Formula & Symmetry & System & measured & Theory & Remark & Calculated bandgap [eV] \\
\hline
LiBO$_{2}$ & Pmc2$_{1}$, orthorhombic & - & LiBO2 (P21/c): optical gap 7.56 eV (vacuum-UV transmission cutoff) & HSE06 hybrid DFT & - & 8.5 \\
AlNbCl8 & Cmcm & - & - & HSE06 hybrid DFT & - & 3.2 \\
PbRbF$_{3}$ & R3c, rhombohedral & - & - & HSE06 hybrid DFT & - & 5.2 \\
ScSn2NbO6 & R3m & - & - & r2SCAN meta-GGA & - & 2.6 \\
MgCd2ZnPo4 & I-42m & start: HSE06 & - & GW (G₀W₀@HSE06) & - & 1.0 \\
elpasolite AlLiK$_{2}$F$_{6}$ & - & - & - & r2SCAN0 & - & 11.8 \\
orthorhombic BaF$_{2}$ & - & - & BaF2 (cubic fluorite, Fm-3m): band gap 11.0 eV & GW (G₀W₀@r2SCAN) & - & 10.9 \\
TaBiRa$_{2}$O$_{6}$ & R$\bar{3}$m, rhombohedral & - & - & HSE06 hybrid DFT & - & 2.9 \\
In$_{2}$Ba$_{3}$S$_{5}$Cl$_{2}$ & Imm2, orthorhombic & - & - & HSE06 hybrid DFT & - & 2.6 \\
SnCaNaK & F$\bar{4}$3m, cubic & start: r²SCAN & - & GW (G₀W₀@r2SCAN) & - & 1.4 \\
EuYAl2O6 & Pmn21 & - & - & r2SCAN meta-GGA & - & 0.4 \\
NH$_{4}$SnI$_{3}$ & R3m, rhombohedral & - & - & HSE06 hybrid DFT & - & 1.0 \\
CrMn$_{2}$Ge$_{2}$N$_{5}$ & P2$_{1}$, monoclinic & - & - & r2SCAN+rVV10 & - & 0.4 \\
HoOF & R$\bar{3}$m, rhombohedral & - & - & HSE06 hybrid DFT & 4f levels left out & 6.8 \\
Sc$_{2}$Cs$_{3}$Br$_{9}$ & P$\bar{3}$m1, trigonal & - & - & HSE06 with spin-orbit coupling & - & 4.0 \\
3R-RhAgO$_{2}$ & - & - & band gap 1.7 eV (powder, diffuse reflectance) & HSE06 hybrid DFT & - & 2.1 \\
CsClO$_{4}$ & P$\bar{4}$3m, cubic & - & - & HSE06 hybrid DFT & - & 7.1 \\
Pt$_{5}$Li$_{4}$O$_{12}$ & P$\bar{1}$, triclinic & - & - & r2SCAN meta-GGA & - & 1.2 \\
CsScS$_{2}$O$_{8}$ & P$\bar{3}$, trigonal & - & - & an optimally tuned hybrid with spin-orbit coupling & - & 9.2 \\
Mn$_{6}$SiBC$_{2}$ & C2/m, monoclinic & - & - & r2SCAN meta-GGA & - & 0.0 \\
V$_{3}$Na$_{3}$O$_{8}$ & P$\bar{3}$m1, trigonal & - & - & r2SCAN+U & - & 1.3 \\
InLaBr$_{4}$ & Pmc2$_{1}$, orthorhombic & - & - & HSE06 hybrid DFT & - & 3.0 \\
Bi$_{3}$O$_{3}$ClF$_{2}$ & Aem2, orthorhombic & - & - & DFT (PBE) & - & 3.0 \\
Cu$_{15}$Pt$_{2}$Y$_{2}$ & C2/m, monoclinic & - & - & r2SCAN meta-GGA & - & 0.0 \\
Sn$_{3}$Ge$_{2}$As$_{2}$Te$_{5}$ & Cm, monoclinic & - & - & rev-vdW-DF2 & - & 0.2 \\
cubic HfO2 & Fm-3m & - & HfO2 (phase not stated): band gap 6.0 eV (gate dielectric) & HSE06 hybrid DFT & - & 5.4 \\
BeLiKF$_{4}$ & P6$_{3}$, hexagonal & - & - & DD-r2SCANH & - & 13.7 \\
NbZr$_{3}$O$_{8}$ & I$\bar{4}$2m, tetragonal & - & - & HSE06 hybrid DFT & - & 1.6 \\
Li$_{6}$NIBr$_{2}$ & C2/m, monoclinic & - & - & r2SCAN meta-GGA & - & 3.0 \\
Cs2Tl7F9 & P3 & - & - & r2SCAN meta-GGA & - & 3.7 \\
wurtzite ZnS & - & - & band gap 3.91 eV (2H, 2 K, gap at Gamma) & HSE06 with spin-orbit coupling & - & 3.4 \\
Pd$_{3}$Cs$_{2}$S$_{4}$ & Fmmm, orthorhombic & - & - & HSE06 hybrid DFT & - & 2.4 \\